Ta (tantalum) in Im-3m, under biaxial strain of +1% in the (001) plane, other dimensions fixed
functional: DFT-PBEsol
phonon resistivity ρ$_{ph}$ perpendicular to c at room temperature: 13.54 μΩ cm
phonon-limited resistivity along the c axis at room temperature: 13.26 μΩ cm
λ: 0.971
mean free path of electrons at room temperature: 3.494 nm
experiment: unstrained Ta (Im-3m): resistivity = 13.4 μΩ cm (293 K), resistivity = 12.6 μΩ cm (273 K), electron–phonon coupling constant = 0.69 (empirical, from tunnelling or Tc measurements)